{"formula": "MnFeCo3Ni3", "sg": "P-4m2", "xc": "r2SCAN+rVV10", "net magnetic moment [μB per atom]": 1.8}
{"formula": "Pt4Pd2Si3", "sg": "Amm2", "case": "+1.12% shear strain between [010] and [100]", "xc": "PET-MAD-S 1.6 (machine-learned potential)", "energy relative to the unstrained cell [meV/atom]": 0.326, "shear stress [GPa]": 0.647}
{"formula": "Pd3Cu", "sg": "Cmmm", "case": "-1.6% biaxial strain in the (001) plane", "xc": "PW91", "density of states within about 0.2 eV of the Fermi level [states/eV per atom]": 1.054, "mean Fermi velocity [10⁵ m/s]": 3.402}
{"formula": "FeNbTe4", "sg": "Pm", "xc": "rev-vdW-DF2", "lattice constant a [Å]": 6.232, "lattice constant b [Å]": 3.638, "lattice constant c [Å]": 12.96, "density [g/cm³]": 7.450, "mean distance to the nearest neighbour [Å]": 2.655, "β of the conventional cell [°]": 90.16}
{"formula": "Hf2TiN3", "sg": "P-3m1", "xc": "DFT (PBE)", "density [g/cm³]": 11.21, "mean distance to the nearest neighbour [Å]": 2.214, "lattice constant a [Å]": 3.159, "lattice constant c [Å]": 7.655, "mean distance from the Ti site to its 6 nearest neighbours [Å]": 2.192}
{"formula": "CrSi4NbN6", "sg": "P-3m1", "xc": "HSEsol", "calculated band gap [eV]": 0.0}
{"formula": "ordered Ge0.5Si0.5S2", "sg": "I-4", "case": "+2% biaxial strain in the (001) plane, other dimensions held", "xc": "DFT (PBEsol)", "calculated band gap [eV]": 2.4}
{"formula": "IrCo", "sg": "R-3m", "case": "+1.6% uniaxial strain along [11-20]", "xc": "DFT (PBE)", "remark": "not the ground state", "density of states within about 0.2 eV of the Fermi level [states/eV per atom]": 1.428, "mean Fermi velocity [10⁵ m/s]": 3.818, "spin polarisation near the Fermi level [%]": -14.11, "largest spin moment on one atom [μB]": 1.541, "energy relative to the unstrained cell [meV/atom]": 4.090, "uniaxial stress, positive in tension [GPa]": 6.311}
{"formula": "Mg6LuHf", "sg": "P-6m2", "xc": "PET-OMAD-S (machine-learned potential)", "bulk modulus [GPa]": 48}
{"formula": "vacancy-ordered double perovskite Rb2ZrCl6", "sg": "Fm-3m", "experimental value": "volume = 29.29 Å³/atom (diffraction)", "xc": "DFT (PBEsol)", "volume [Å³ per atom]": 29}
{"formula": "TaNbCN", "sg": "Pmm2", "xc": "PW91", "density of states within about 0.4 eV of the Fermi level [states/eV per atom]": 0.501}
{"formula": "anatase (TiO2)", "case": "+4.5% shear strain between [110] and [001]", "xc": "Buckingham (force field)", "energy relative to the unstrained cell [meV/atom]": 1.839, "shear stress [GPa]": 1.178}
{"formula": "Cs4RhCuC4", "sg": "P-3m1", "xc": "vdW-DF", "remark": "doubtful", "hole mass (harmonic mean over directions) [m_e]": 0.921}
{"formula": "SnS2", "case": "two-dimensional (2D) nanosheet", "xc": "HSEsol", "calculated band gap [eV]": 2.4}
{"formula": "ZrSi2O6", "sg": "C222", "xc": "DFT (r2SCAN)", "calculated smallest direct gap [eV]": 5.830}
{"formula": "La2ScGa9", "sg": "P-3m1", "xc": "PET-OMAD-S (machine-learned potential)", "elastic constant C44 [GPa]": 45.06}
{"formula": "ordered PdSe0.5S1.5", "sg": "Pc", "case": "-0.8% biaxial strain in the (001) plane", "xc": "rev-vdW-DF2", "volume [Å³ per atom]": 19}
{"formula": "InGa5P3As3", "sg": "Pm", "case": "+2% uniaxial strain along [001]", "xc": "GFN1-xTB (tight binding)", "volume [Å³ per atom]": 24}
{"formula": "NbZrO4", "sg": "P-4m2", "case": "-2.4% biaxial strain in the (001) plane", "xc": "DFT (PBEsol)", "density of states within about 0.2 eV of the Fermi level [states/eV per atom]": 0.652, "energy relative to the unstrained cell [meV/atom]": 24.58, "mean in-plane stress, positive in tension [GPa]": -15.16}
{"formula": "zinc-blende HgS", "experimental value": "C11 = 81.3 GPa (cubic), C12 = 62.2 GPa (cubic), C44 = 26.4 GPa (β, 300 K)", "xc": "DFT-LDA", "shear modulus (Hill average) [GPa]": 15.89, "Young's modulus (Hill average) [GPa]": 44.18, "elastic constant C11 [GPa]": 77.99, "elastic constant C12 [GPa]": 61.49, "elastic constant C44 [GPa]": 24.60, "Poisson's ratio (Hill average)": 0.390}
{"formula": "MnSn2", "sg": "I4/mcm", "case": "-0.75% biaxial strain in the (100) plane", "xc": "DFT (PBEsol)", "net magnetic moment [μB per atom]": 0.6}
{"formula": "SnSe2", "sg": "Pa-3", "xc": "MACE-MPA-0 (machine-learned potential)", "remark": "doubtful: it includes the strain energy of another functional's geometry", "energy relative to the octahedral (1T) structure [meV/atom]": 206.7}
{"formula": "ordered AlP0.25Sb0.25As0.5", "sg": "I-4", "case": "+1.6% biaxial strain in the (110) plane", "xc": "GFN1-xTB (tight binding)", "volume [Å³ per atom]": 23}
{"formula": "RuCuAl2", "sg": "P4/mmm", "xc": "SevenNet-0 (machine-learned potential)", "shear modulus (Hill average) [GPa]": 29.58, "Young's modulus (Hill average) [GPa]": 83.86, "elastic constant C11 [GPa]": 215.3, "elastic constant C12 [GPa]": 129.9, "elastic constant C13 [GPa]": 149.4, "elastic constant C33 [GPa]": 252.9}